DFT results

crystal, space group, system, measured, method, remark, result
α-PbO2-type germanium dioxide, -, -, "GeO2 (amorphous): Debye temperature 307 K (from elastic constants, sound velocities); GeO2 (rutile, P42/mnm): transverse speed of sound 4.9 km/s (298 K)", r2SCAN, -, "speed of sound (shear waves, polycrystal) 4.840 km s⁻¹; Debye temperature from elastic constants 766.6 K"
Al2PSb, R3m, -, -, PBEsol, -, calculated minimum vertical band gap 0.328 eV
GaYN2, P3m1, -, -, revPBE, -, formation energy from the elements -0.88 eV atom⁻¹
ScNbSn2, Pmn21, -, -, PET-OMat-S (machine-learned potential), without LO-TO splitting, ω_max(Γ) 222 1/cm
ordered Ge2.5Si0.5N4, R-3m, -2.4% axial strain in the [1-100] direction, -, HSE06@PBE, -, calculated minimum vertical band gap 3.209 eV
ordered Si0.5Sn0.5, R3m, -, -, PBEsol, -, density of states within about 0.2 eV of the Fermi energy 0.135 states/eV per atom
TaBiCd2O6, R-3, "biaxial ε_∥ = -3%, (0001) plane", -, PBE, -, mean in-plane stress (negative in compression) -8.599 GPa
boron nitride, P-6m2, "biaxial ε_∥ = -3%, (0001) plane", unstrained BN (F-43m): volume 5.91 Å³/atom (diffraction), LDA, -, mean atomic volume 8.1 Å³/atom
indium(III) telluride, -, 2D sheet, -, PBE+D3(BJ), without LO-TO splitting, ω_max(Γ) 144 1/cm
GaInPAs, P3m1, pressurized to 4 GPa, -, PW91, without LO-TO splitting, ω_max(Γ) 332 1/cm
CuAu-ordered GaP0.5As0.5, -, "biaxial ε_∥ = -3%, (001) plane", -, GFN1-xTB (tight binding), without LO-TO splitting, ω_max(Γ) 313 1/cm
Hf2S2SeTe, P3m1, -, -, PBE, -, density of states within about 0.2 eV of the Fermi energy 0.224 states/eV per atom
ordered Mg0.2Zn0.8S, I-4, -, -, r2SCAN, -, lattice parameter along the a axis 8.602 Å; unit-cell parameter c 5.448 Å; density 3.675 g/cm3; mean nearest-neighbor separation 2.345 Å
NiCoFeRe, Pmmm, -, -, SevenNet-0 (machine-learned potential), not the ground state, formation energy from the elements -0.01 eV atom⁻¹
BaRhAgIn2, I4mm, -, -, SevenNet-0 (machine-learned potential), doubtful: it relaxed to a cell whose proportions differ from the given one's by over 8%, mean atomic volume 26.7 Å³/atom
Mo2W2Ta, Fmm2, -, -, EAM (force field), -, mean atomic volume 16.1 Å³/atom
TiHfC, R3m, "biaxial ε_∥ = -0.5%, (0001) plane", -, PBE, -, mean atomic volume 14.7 Å³/atom
tungsten, Im-3m, -, "shear modulus 157 GPa (polycrystal, 298 K), Young's modulus 405 GPa (wire), C11 515 GPa (bcc, 298 K), C12 198 GPa (bcc), C44 151.4 GPa (bcc, single crystal, 298 K), Poisson's ratio 0.28 (bcc)", MACE-MPA-0 (machine-learned potential), -, VRH shear modulus G 150.8 GPa; Young's modulus (Voigt–Reuss–Hill average) 398.1 GPa; c11 586.7 GPa; c12 258.7 GPa; c44 142.7 GPa; Poisson's ratio (Hill) 0.320
diplatinum silicide, Fm-3m, -, Pt2Si (I4/mmm): volume 15.49 Å³/atom (diffraction), PBEsol, -, mean atomic volume 15.3 Å³/atom
Al4In3As3Sb4, R3m, -, -, PBE, -, density 4.628 g/cm3; mean nearest-neighbor separation 2.629 Å; lattice parameter along the a axis 4.386 Å; unit-cell parameter c 75.23 Å; average distance from the Al site to its 4 nearest neighbors 2.651 Å
PbZnSSe, Pmm2, -, -, PBEsol, -, formation energy from the elements -0.41 eV atom⁻¹
InCuOS, Pmm2, -, -, PBE, -, calculated band-gap energy 0.00 eV
Co3Li4OF8, Cm, "biaxial ε_∥ = +1%, (100) plane", -, PBEsol, -, largest local spin magnetic moment μ_spin 2.540 μB; strain energy 0.986 meV atom⁻¹; mean in-plane stress (negative in compression) 1.647 GPa
VZr2N3, P-3m1, lattice fixed to that of Zr2NbN3, -, LDA, -, calculated band-gap energy 0.00 eV
boron phosphide, P-6m2, -, "BP (zinc blende, F-43m): highest zone-centre phonon 794 cm⁻¹ (300 K, Raman scattering)", LDA, without LO-TO splitting, ω_max(Γ) 998 1/cm
VTa3O10, Pm, pressurized to 2.5 GPa, -, PBEsol, -, distance from vanadium to the furthest atom in its first coordination sphere 2.031 Å; volumetric strain -1.234 %
HfSi2O6, C222, -, -, PBE, -, calculated minimum vertical band gap 5.132 eV
NiAs-type chromium(II) selenide, P63/mmc, sheared by +1.8% between the [1-100] and [0001] axes, "unstrained CrSe (P63/mmc): ordered moment 2.9 μB (powder, for Cr, in the basal plane, neutron diffraction)", PBEsol, not the ground state, density of states within about 0.2 eV of the Fermi energy 0.488 states/eV per atom; spin polarization near E_F 42.76 %; largest local spin magnetic moment μ_spin 3.904 μB
α-beryllium bromide, -, -, -, PBE+D3(BJ), -, softest optical mode frequency at q = 0 (negative if unstable) 50.60 1/cm; mean high-frequency relative permittivity 3.121; zero-frequency electronic refractive index (directional average) 1.767
AlIn2SbAs2, Imm2, -, -, revTPSS, -, calculated band-gap energy 0.34 eV
Ni2PAs, C2/m, at 6 GPa, -, PBEsol, -, lattice parameter along the a axis 11.38 Å; unit cell dimension b 3.460 Å; unit-cell parameter c 5.988 Å; density 7.354 g/cm3; mean nearest-neighbor separation 2.274 Å; distance from nickel to the closest atom in its first coordination shell 2.230 Å
ZnOsYLu, F-43m, -, -, PET-MAD-S 1.6 (machine-learned potential), -, mean atomic volume 19.9 Å³/atom